Calculations on Sc12Ru4InGa in Immm with DFT (r2SCAN) yield a formation energy of -0.5 eV/atom. In experiments on MoS2 (P63/mmc), the formation enthalpy is -275.7 kJ/mol, or -0.9524 eV/atom (298 K). Calculations on molybdenum disulfide in P63/mmc with HSE06+D3 yield a formation energy of -1.0 eV/atom. Calculations on CuAlGe2P4 in I-4 with r2SCAN+rVV10 yield a formation energy of -0.3 eV/atom. Measurements on CaMnO3 (Pnma) find a formation enthalpy of -1238 kJ/mol (powder). Calculations on calcium manganite in Fddd with r2SCAN+U yield a formation energy of -2.4 eV/atom. Calculations on Fe4Ni5Ge3 in I-4m2 with DFT (PBEsol) yield a formation energy of -0.2 eV/atom. Calculations on NaMg4As3 in R-3m with DFT (PBE) yield a formation energy of -0.6 eV/atom. Calculations on Cs2PbZnF6 in Fm-3m with hybrid DFT (HSE06) yield a formation energy of -2.6 eV/atom. With DFT (r2SCAN), we obtain for irarsite (IrAsS) in P213 a formation energy of -0.7 eV/atom.